DFT results

Mg3SeTe2 [Imm2, #44], +3% uniaxial strain parallel to [100] by HSE06+D3(BJ) -> calculated direct gap E_g,dir 3.132 eV
Hf2S3Se3, 2D sheet by r²SCANh -> calculated direct gap E_g,dir 1.343 eV
CrO6Te [Pm, #6], cell parameters taken from WCrO6 by HSEsol -> calculated direct gap E_g,dir 2.227 eV
Na2OS [P31m, #157], biaxial ε_∥ = +1%, (0001) plane by PBE0@PBE -> calculated direct gap E_g,dir 3.651 eV
Ba2Cl2PRb [P-6m2, #187] by GW (G0W0 from PBE) -> calculated direct gap E_g,dir 2.238 eV
cubic perovskite O3PbTi by HSEsol -> calculated direct gap E_g,dir 2.719 eV
Cd2MgS4Zn [Pm, #6] by HSE06@PBE -> calculated direct gap E_g,dir 2.755 eV
GeSiO4 [Cmmm], +0.8% biaxial strain in the (001) plane by GLLB-SC -> calculated direct gap E_g,dir 5.261 eV
zinc-blende CSi, biaxial ε_∥ = +1.5%, (001) plane by GW (G0W0 from LDA) -> calculated direct gap E_g,dir 5.633 eV; vs measured: unstrained CSi (3C, F-43m): smallest direct gap 6.0 eV (298 K)
AlInP2 [P-4m2, #115], biaxial ε_∥ = +1%, (001) plane by B3PW91 -> calculated direct gap E_g,dir 2.753 eV; vs measured: Al0.5In0.5P (alloy, F-43m): smallest direct gap 2.69 eV (film, 5 K)
AlGaN2 [P3m1, #156] by PW91 -> calculated direct gap E_g,dir 2.921 eV
Mo2S3Se [P3m1], -3% uniaxial strain along [0001], other dimensions held by GFN1-xTB (tight binding) (remark: doubtful: it relaxed to a cell whose proportions differ from the given one's by over 8%) -> calculated direct gap E_g,dir 0.937 eV